Computed values

## ScHf2Ti3CuTe2 (Amm2)
r²SCAN+rVV10 results
formation energy from the elements: -0.50 eV/atom

## Bi2InO6 (P42/mnm, No. 136)
r²SCAN+rVV10 results
difference in %R between polarizations (λ = 555 nm): 1 points

## beta-Ta3Ge
GGA-PBEsol results
formation energy from the elements: -0.32 eV/atom

## Ba2PI (R-3m, No. 166)
r²SCAN+rVV10 results
volume: 39.9 A^3/atom

## monoclinic lanthanum dititanate
r²SCAN+U results
shear modulus of elasticity: 72 GPa
Young's modulus (Y): 185 GPa

## OsIr2ZnGa2Ge2 (Pnn2, No. 34)
r²SCAN results
volume: 15.1 A^3/atom

## (100) GeB2Te surface (I-42d, No. 122)
r²SCAN results
γ_surf: 0.64 J/m²

## TiSnSi2Se6 (P-31c, No. 163)
HSE results
calculated direct band gap: 1.15 eV

## Li2Ni5TiO8 (Immm)
r²SCAN, at 300 K with vibrations results
phonon-corrected volume V at 300 K from the r2SCAN meta-GGA: 9.05 A^3/atom

## Ti4Ta2C5 (C2/m)
r²SCAN results
λ⟨ω²⟩ (r2SCAN): 870 meV²
ω_log: 40.1 meV

## zirconium carbosulfide MAX phase (P63/mmc, No. 194)
r²SCAN results
volume: 15.5 A^3/atom
experimental value: volume 15.12 Å³/atom (diffraction)

## MnPo (P63/mmc, No. 194)
r²SCAN results
largest atomic magnetic moment: 4.42 Bohr magnetons
saturation magnetization: 0.00 T
energetic preference for ferromagnetism over the lowest-lying alternative ordering: -122 meV per magnetic atom

## Cs3AlBi2 (C2/m), temperature: 300
Boltzmann equation in the hybrid HSE06 results
remark: relaxed again to an a axis 13% longer than its try's
mean phonon thermal conductivity at 300 K from Boltzmann transport with the HSE06 hybrid functional: 0.19 W/(m K)
lowest principal lattice thermal conductivity (LTC) at 300 K from an HSE06 phonon BTE calculation: 0.13 W/(m K)
anisotropy factor κ_lat(max)/κ_lat(min) at T = 300 K from the BTE with the HSE06 hybrid functional: 1.79
average phonon linewidth as a percentage of frequency at 300 K from a BTE calculation at the HSE06 level: 6.11 %
HSE06 BTE fraction of phonon thermal conductivity arising from intermode tunneling at 300 K: 31.60 %

## (010) BaPb surface (Cmcm, No. 63)
r²SCAN results
work function φ: 1.92 eV

## KNa3InGa3BiSb15 (Pm, No. 6)
r²SCAN+rVV10 results
density: 5.44 g cm⁻³
energy relative to the most stable decomposition products: 12 meV per atom

## (Se4S2)(Se6)2 (P-1, No. 2)
phonons at Γ and the response to a field (r²SCAN) results
DC dielectric constant specified in the AMSET settings: 7.9
effective POP energy: 17 meV

## Sc3O4 (I4/mmm, No. 139)
r²SCAN results
density: 4.05 g cm⁻³
E_coh per atom: 6.87 eV/atom
electronic DOS g(E_F): 0.214 per eV per atom

## ScZrPd6 (I4mm)
r²SCAN results
net spin moment: 0.00 μB per atom

## Li4Cu2NbVS8 (P-4m2, No. 115), temperature: 300
HSE results
κ_ph at 300 K along the most thermally conductive direction, from the BTE at the HSE06 level: 7.08 W/(m K)
κ_L,avg (300 K, isotopically pure, BTE, HSE06): 3.98 W/(m K)
proportion of heat-carrying phonon scattering due to 4-phonon interactions at 300 K (Peierls-Boltzmann equation, HSE06 hybrid functional): 17.7 %
mean free path above which phonons carry half of the heat at 300 K (Boltzmann transport, HSE06): 39.1 nm
κ_L along a at 300 K (HSE06, BTE): 2.37 W/(m K)
b-axis lattice thermal conductivity at 300 K (HSE06, phonon BTE): 2.37 W/(m K)

## tetradymite-type Bi2TeSe2
phonons at Γ and the response to a field (r²SCAN+rVV10) results
DC dielectric constant specified in the AMSET settings: 73.2
effective POP energy: 18 meV

## chromium tantalate (P2/m, No. 10), temperature: 300
HSE results
remark: without scattering by spins
κ_ph at 300 K along the most thermally conductive direction, from the BTE at the HSE06 level: 33.93 W/(m K)
κ_L,avg (300 K, isotopically pure, BTE, HSE06): 16.66 W/(m K)
κ_L along a at 300 K (HSE06, BTE): 8.20 W/(m K)
b-axis lattice thermal conductivity at 300 K (HSE06, phonon BTE): 33.93 W/(m K)
c-axis lattice thermal conductivity at 300 K from the Boltzmann transport equation with HSE06: 7.71 W/(m K)

## Ni4Zn3Al (I4/mmm, No. 139)
r²SCAN results
formation energy from the elements: -0.35 eV/atom

## Sc4Zr5 (R-3m)
r²SCAN results
net spin moment: 0.00 μB per atom

## AlN (P63mc)
r²SCAN results
bulk elastic modulus: 73 GPa
experimental value: AlN (wurtzite, P63mc): bulk modulus 208 GPa (powder, high-pressure XRD)

## CsZnAuTe2 (Cmme)
HSE results
formation energy from the elements: -0.72 eV/atom

## (11-26) Rb3Au3Zn4 surface (P-3m1, No. 164)
r²SCAN results
γ_surf: 0.44 J/m²

## (11-1) Cs2Hg3SiTe6 surface (C2/c, No. 15)
r²SCAN results
γ_surf: 0.15 J/m²

## SrLaFeMoO6 (P21, No. 4), wavelength: 633, thickness: 10
r²SCAN results
remark: only rough, in a semimetal
second-highest principal plasma energy divided by the highest: 0.94

## LaAgCd10 (I41/amd)
r²SCAN results
shear modulus of elasticity: 29 GPa
Young's modulus (Y): 76 GPa

## InGa12AlN14 (R3, No. 146)
r²SCAN results
formation energy from the elements: -0.66 eV/atom

## hexagonal zinc indium sulfide (P-3m1, No. 164)
DD-r²SCANH with spin-orbit coupling results
calculated E_gap: 1.35 eV
experimental value: ZnIn2S4 (phase not stated): band gap 2.6 eV (single crystal, photoelectric measurements)

## ZnIn2SnO6 (R3, No. 146)
r²SCAN results
bulk elastic modulus: 166 GPa